DFT results

trigonal ordered ZrAs0.25P0.75 (space group P-3m1) by r2SCAN => formation energy -1.47 eV atom⁻¹
SmIn6Ga (space group P4/mmm) by r2SCAN => formation energy -0.26 eV atom⁻¹
tetragonal Cs4 Si1 Te4 (space group I-42m) by PBE => formation energy -0.83 eV atom⁻¹
YMn3Al4O12 (space group Im-3) by r2SCAN+U => formation energy -2.98 eV atom⁻¹
rhombohedral Ir3Te8 by r2SCAN => formation energy -0.29 eV atom⁻¹
Y2CoIn8 (space group P4/mmm) by r2SCAN => formation energy -0.39 eV atom⁻¹
Au2SiTe (space group P-4m2) by r2SCAN+rVV10 => formation energy 0.03 eV atom⁻¹
hexagonal B2 Na1 Pt6 Tl1 (space group P6/mmm) by r2SCAN => formation energy -0.42 eV atom⁻¹
rhombohedral Rb1 S2 Sc1 (space group R-3m) by r2SCAN => formation energy -1.99 eV atom⁻¹
AuSbTe (space group C2/m) by r2SCAN+rVV10 => formation energy -0.10 eV atom⁻¹
tetragonal Li1 Rb1 Te1 (space group P4/nmm) by PBE => formation energy -1.07 eV atom⁻¹
monoclinic As1 Fe1 Mn1 O5 (space group C2/c) by r2SCAN => formation energy -1.61 eV atom⁻¹
monoclinic As2 Fe2 Pd2 Rb1 (space group C2/m) by r2SCAN => formation energy -0.33 eV atom⁻¹
K3BiO3 (space group Cm), no spin by r2SCAN => formation energy -1.47 eV atom⁻¹
Ca2Lu2Si2O (space group I4/mmm) by r2SCAN => formation energy -1.43 eV atom⁻¹
monoclinic lanthanum tantalate (LaTaO4) (space group P2/c) by r2SCAN => formation energy -3.52 eV atom⁻¹
rhombohedral K1 Mg2 P3 Sr2 (space group R-3m) by r2SCAN+rVV10 => formation energy -0.96 eV atom⁻¹
cubic F4 Na2 Pb1 (space group Fd-3m) by r2SCAN => formation energy -2.71 eV atom⁻¹
trigonal Li2 Mg4 Ni9 P3 (space group P-3m1) by r2SCAN => formation energy -0.48 eV atom⁻¹
tetragonal silicon diarsenide (SiAs2) (space group P-42m) by r2SCAN => formation energy 0.03 eV atom⁻¹ [measured: SiAs2 (Pbam): formation enthalpy = -11.1 kJ/mol, or -0.03835 eV/atom (298 K, direct synthesis drop calorimetry)]
tetragonal Fe2 Ti1 Zn1 (space group I4/mmm) by r2SCAN => formation energy -0.05 eV atom⁻¹
triclinic B2 K1 Na1 S4 (space group P-1) by r2SCAN+rVV10 => formation energy -0.90 eV atom⁻¹
monoclinic F1 Li7 N2 (space group C2/c) by PBE => formation energy -0.81 eV atom⁻¹
trigonal Ba1 Li2 Pt2 (space group P-3m1) by PBE => formation energy -0.39 eV atom⁻¹
orthorhombic Bi1 La1 Ni2 O6 (space group Pmc21) by r2SCAN+U => formation energy -1.80 eV atom⁻¹
hexagonal Al1 Sn1 Ti6 (space group P-6m2) by PBE => formation energy -0.28 eV atom⁻¹
tetragonal Cs1 Ga2 Na1 Te4 (space group I422) by HSEsol => formation energy -0.72 eV atom⁻¹
monoclinic Cl1 Cu3 O5 V1 (space group Cm) by r2SCAN => formation energy -1.34 eV atom⁻¹
monoclinic F4 Mn1 Ni1 (space group P21/c) by r2SCAN+U => formation energy -2.63 eV atom⁻¹
orthorhombic Bi2 Fe2 O9 Sr3 (space group Fmm2) by r2SCAN => formation energy -2.09 eV atom⁻¹
LaHfNbO6 (space group C2) by PBE => formation energy -3.20 eV atom⁻¹
orthorhombic In3 S2 Sb1 Se1 (space group Pmm2) by r2SCAN+rVV10 => formation energy -0.49 eV atom⁻¹